Simulation summary

Ba3GaN3, thin film exposing the (0001) face, thickness ≈ 8 Å, indices referred to the ordered cell by GGA-PBEsol => ionization potential 2.96 eV
InSbSeTe2 (space group R3m, rhombohedral), 2D sheet, 2L by LAK (remark: doubtful) => ionization potential 5.54 eV
(11-20) LaLuO3 surface (space group P3m1, trigonal), d_slab = 7.5 Å by PBE0@PBE => ionization potential 5.89 eV
PdPt2SeS5, 2D sheet by r2SCAN meta-GGA (remark: doubtful) => ionization potential 6.57 eV
(11-20) SnSiGe2 surface (space group R3m, rhombohedral), 4.1 Å film with H-terminated surfaces by r2SCAN meta-GGA => ionization potential 5.12 eV
(11-20) O3-KCrS2 surface, d_slab = 5.4 Å by r2SCAN meta-GGA (remark: doubtful: the run may have ended in a false, metastable or unconverged electronic or spin state) => ionization potential 3.55 eV
In3AlGa2P3As3 (space group P31m), (10-10) surface, 12.3 Å film by PBE+D3(BJ) => ionization potential 4.85 eV
Mg2SnSiN4 (space group I-4), (100) surface, 4.7 Å film by HSE06@PBE => ionization potential 5.21 eV
(110) zinc-blende GaBi surface (space group F-43m, cubic), d_slab = 9.1 Å by PBE+D3(BJ) => ionization potential 4.09 eV
(111) antifluorite Na2S surface (space group Fm-3m, cubic), d_slab = 15.1 Å by LAK => ionization potential 4.31 eV
2H-WTe2 (space group P63/mmc), sheet, 1 layer by GGA-PBE => ionization potential 4.62 eV
(10-10) wurtzite GaAs surface, d_slab = 3.5 Å by GGA-PBE => ionization potential 5.23 eV [experiment: GaAs (F-43m): ionisation energy = 5.5 eV (photoemission threshold)]
(100) GeSc2Te4 surface (space group I-4m2, tetragonal), d_slab = 8.7 Å by SCAN => ionization potential 4.70 eV
ZrTiO4 (space group C2/m), (110) surface, 10.9 Å film by GGA-PBEsol => ionization potential 7.25 eV
(10-10) HfZrC2 surface (space group R-3m, rhombohedral), d_slab = 3.8 Å by GGA-PBE => ionization potential 3.58 eV
W4S3O5 (space group Cm, monoclinic), 2D sheet, number of layers: 1 by HSEsol (remark: doubtful) => ionization potential 5.82 eV
MoSeTe, sheet by rSCAN (remark: doubtful) => ionization potential 5.01 eV
rutile TiO2 (space group P42/mnm), (100) surface, 6.9 Å film by r2SCAN meta-GGA => ionization potential 8.20 eV [experiment: TiO2 (P42/mnm): ionisation energy = 8 eV ((110) face)]
(11-20) KLuF4 surface (space group R-3m, rhombohedral), d_slab = 7.7 Å by GGA-PBEsol (remark: doubtful) => ionization potential 7.11 eV
(11-20) InAlNSb surface (space group P3m1, trigonal), d_slab = 3.9 Å by GGA-PBE => ionization potential 5.05 eV
HfGeO4 (space group Cmmm), (100) surface, 13.2 Å film by GGA-PBE => ionization potential 7.81 eV
(11-20) Ga3PAsSb surface (space group P3m1, trigonal), d_slab = 4.1 Å by GGA-PBE => ionization potential 5.19 eV
(0001) hexagonal LaCl3 surface (space group P63/m, hexagonal), d_slab = 4.4 Å by r2SCAN meta-GGA => ionization potential 8.65 eV
(001) rock-salt SrS surface (space group Fm-3m, cubic), d_slab = 11.8 Å by DFT-LDA => ionization potential 4.74 eV
(001) monoclinic InGaO3 surface, d_slab = 11.8 Å by DFT-LDA => ionization potential 6.88 eV
(110) chalcopyrite MgSiP2 surface (space group I-42d, tetragonal), d_slab = 12.2 Å by HSE06@PBE => ionization potential 5.94 eV
(110) B1 SrTe surface, d_slab = 11.9 Å by HSE06+D3(BJ) => ionization potential 4.54 eV
Mo5Se7Te3 (space group Cm, monoclinic), 2D sheet, 2L by PBE+D3(BJ) (remark: doubtful) => ionization potential 5.37 eV
(110) SnS2 surface (space group I-42d, tetragonal), d_slab = 9.5 Å by GGA-PBE => ionization potential 6.08 eV [experiment: SnS2 (P-3m1): ionisation energy = 6.44 eV (single crystal, 300 K, slight surface contamination, possible band bending, XPS)]
(001) BaCO3 surface (space group Pnma, orthorhombic), d_slab = 4.4 Å by DFT-LDA => ionization potential 4.80 eV
ZrSnS4 (space group P2/m, monoclinic), 2D sheet, 2L by rSCAN => ionization potential 6.93 eV
(100) MgTe3 surface (space group P-421m, tetragonal), d_slab = 7.8 Å by GGA-PBEsol (remark: doubtful: the cells may differ in a second way, such as a distortion that only some of them made, so their differences needn't come from the stated change) => ionization potential 5.13 eV